DFT results

[DFT (r2SCAN)] hexagonal NiSb: length of lattice vector a = 3.933 Å, lattice constant c = 5.113 Å; vs experimental value: a = 3.94, c = 5.14 Å (NiAs type)
[AM05] rhombohedral Si4CGe3 (R3m, #160), P_Si (next to 1 C), 1 in 16 (remark: doubtful: it includes the strain energy of another functional's geometry): ΔE_sub = -0.04 eV
[DFT-PBE] hexagonal Ru2B3 (P6_3/mmc, #194), (10-10) face, 10.0 Å film (remark: doubtful: it includes the strain energy of another functional's geometry): γ_surf = 2.49 J/m²
[DFT (LDA)] hexagonal NbSe2 (P6_3/mmc, #194): average DOS within approximately ±0.2 eV of the Fermi level = 0.927 states/eV per atom
[DFT-PBEsol] Mn2AsPS6, two-dimensional structure (remark: doubtful: the gap is so narrow that the bands may be inverted): effective mass of electrons = 2.16 m0
[WC] MgH2O2, two-dimensional structure: electron affinity χ = 1.09 eV
[rVV10] rhombohedral MgSiTe3 (R3m, #160) (remark: doubtful: the k-mesh, or the interpolation on it, may be too coarse): average DOS within approximately ±0.2 eV of the Fermi level = 0.508 states/eV per atom
[PBE+D3(BJ)] trigonal Ga4TeSe2S (P3m1, #156), Ga_Se^× (site 1 of 2), 32-atom cell, from the pure elements (remark: doubtful): formation energy E_f = 2.79 eV
[HSEsol] trigonal Sn2GeSeTe2 (P3m1, #156), (11-20) face, 4.3 Å film: electron affinity χ = 3.84 eV
[DFT (LDA)] monoclinic Hg3Zn5S8 (Pm, #6): length of lattice vector a = 6.774 Å, lattice constant b = 3.856 Å, lattice constant c = 12.73 Å, ρ = 5.919 g/cm3, mean NN distance = 2.335 Å, β (conventional cell) = 90.15 degrees
[PBEsol+U] Zn2Mn3O8 (P63mc), neutral O vacancy (next to 3 Mn and 1 Zn), 26-atom cell: total magnetic moment per cell = 20 μB, maximum atom-resolved spin moment = 3.667 μB
[SevenNet-l3i5+D3(BJ) (machine-learned potential)] HfTiO4 (P21): ΔH_f = -3.29 eV per atom; vs experimental value: HfTiO4 (orthorhombic alpha-PbO2 type, disordered, Pbcn): formation enthalpy -2034 kJ/mol (powder, 298 K, oxide-melt solution calorimetry with tabulated oxide enthalpies)
[DFT-PBE] tetragonal BaAl4 (I4/mmm, #139): V/N = 23.8 Å^3/atom
[PET-OMat-S (machine-learned potential)] fcc Fe (Fm-3m, #225): V/N = 10.3 Å^3/atom; vs experimental value: volume 11.89 Å³/atom (diffraction)
[DFT-PBE] rhombohedral Co3Sn2S2 (R-3m, #166), V_S^×, 28-atom cell: average outward movement of the atoms coordinating the defect site = -0.027 Å, maximum host-atom displacement = 0.151 Å
[DFT (r2SCAN)] CoCu2, film with its surfaces parallel to the (001) planes, about 11 Å thick, with Ag for the outermost Cu: electron work function = 4.63 eV
[DFT-PBEsol] triclinic TaWCSi (P-1, #2), W_Si^×, under +1.2% of biaxial strain in the (001) plane (on the ordered crystal's own axes), 24-atom cell: average DOS within approximately ±0.4 eV of the Fermi level = 0.439 states/eV per atom
[DFT-PBEsol] L12 FeNi3 (Pm-3m, #221), (111) face, 6.0 Å film: maximum atom-resolved spin moment = 2.908 μB
[DFT-PBE] Bi2Sb2SeTe4S, two-dimensional structure: mean NN distance = 2.919 Å, vertical distance between the top and bottom atoms = 7.494 Å, length of lattice vector a = 4.268 Å, lattice constant b = 7.403 Å, average distance from Te to its 3 nearest neighbors = 3.077 Å, average distance from S to its 3 nearest neighbors = 2.710 Å
[DFT-PBEsol] SnSiSTe3, two-dimensional structure: length of lattice vector a = 3.764 Å, lattice constant b = 6.625 Å, mean NN distance = 2.557 Å, vertical distance between the top and bottom atoms = 3.388 Å, average distance from Te to its 3 nearest neighbors = 2.803 Å
[PET-OMat-S (machine-learned potential)] tetragonal LaVO4 (I4_1/amd, #141): V/N = 15.6 Å^3/atom; vs experimental value: LaVO4 (P21/c): volume 13.91 Å³/atom (diffraction)
[PBE0@PBE] tetragonal Y2Si3N4O3 (P-42_1m, #113), (100) face, 3.8 Å film: theoretical lowest direct bandgap = 4.679 eV
[MACE-MPA-0 (machine-learned potential)] tetragonal TiWCr2C2 (P4mm, #99): ΔH_f = -0.35 eV per atom
[DFT (LDA)] L21 NbRu2Al, Nb_Al^×, 32-atom cell, from the pure elements: formation energy E_f = 1.84 eV